DFT results

Task: estimate the DFT-PBEsol result for the (11-20) surface of AlGa₃As₂Sb₂ (P3m1, No. 156) (t_film = 10.5 Å) (remark: doubtful: it includes the strain energy of another functional's geometry).
Answer: E_surf 0.51 J/m2

Task: estimate the MACE-MPA-0 (machine-learned potential) result for Al₃NiPtCo (C2/m, No. 12).
Answer: K_0 182 GPa

Q: What does SevenNet-0+D3(BJ) (machine-learned potential) give for a freestanding sheet of GaInSSe (R3m, No. 160) (number of layers: 1)?
A: The cleavage energy E_cl is 0.29 J/m2.

Q: What does DFT-PBE give for MnHf₂As₂ (Cm, No. 8)?
A: The density of states N(E) averaged over approximately E_F ± 0.4 eV is 0.602 states/eV per atom, the spin polarization around the Fermi energy is 1.10 % and the maximum spin magnetic moment on a single atom is 2.478 μB.

Task: estimate the DFT-PBEsol result for the point defect Fe(Zn) in ordered Cd₀.₅Zn₀.₅O (P3m1, No. 156) (-0.75% biaxial strain in the (0001) plane (indexed on the ordered cell), 1 in 9).
Answer: length of lattice vector a 3.354 angstrom, c 5.695 angstrom, doped-site bond distance d_avg, averaged over the 4 nearest neighbours 1.917 angstrom and volume change per atom 0.312 %

Task: estimate the DFT (LDA) result for the (11-20) surface of ordered AlP₀.₅Sb₀.₅ (P3m1, No. 156) (t_film = 14.3 Å).
Answer: theoretical smallest valence-to-conduction band gap at the same k-point 0.913 eV

Q: What does r²SCAN+D4 give for a freestanding sheet of monoclinic InSe (number of layers: 1)?
A: The conduction band minimum below the vacuum level is 3.59 eV.
Experimentally, InSe (layered, R3m) has an electron affinity of 4.45 eV (few layers).

Q: What does DFT-PBEsol give for ordered Al₀.₇₅Ga₀.₂₅As (P-43m, No. 215)?
A: The length of lattice vector a is 5.678 angstrom, the density is 4.085 g/cc, the ⟨d_NN⟩ is 2.458 angstrom and the average distance d_avg from Al to the 4 nearest atoms is 2.458 angstrom.

Task: estimate the MACE-MPA-0+D3(BJ) (machine-learned potential) result for the (110) surface of NaCl-type MgSe (t_film = 9.7 Å).
Answer: E_surf 0.95 J/m2

Q: What does DFT-PBEsol give for the (001) surface of Ta2Nb2Mo2C3 (C2/m) (14.0 Å film)?
A: The density of states N(E) averaged over approximately E_F ± 0.2 eV is 0.525 states/eV per atom.

Q: What does DFT-PBE give for the (11-20) surface of Sn₂Mg₂As₃ (R3m, No. 160) (t_film = 8.1 Å)?
A: The ⟨d_NN⟩ is 2.667 angstrom, the film thickness t from the outermost nuclear positions is 7.004 angstrom and the smallest interatomic separation is 2.534 angstrom.

Task: estimate the BLYP result for the (100) surface of ordered Sn₀.₂₅Si₀.₇₅ (Pmn2₁, No. 31) (4.0-Å-thick slab passivated with hydrogen).
Answer: VBM depth below vacuum 4.84 eV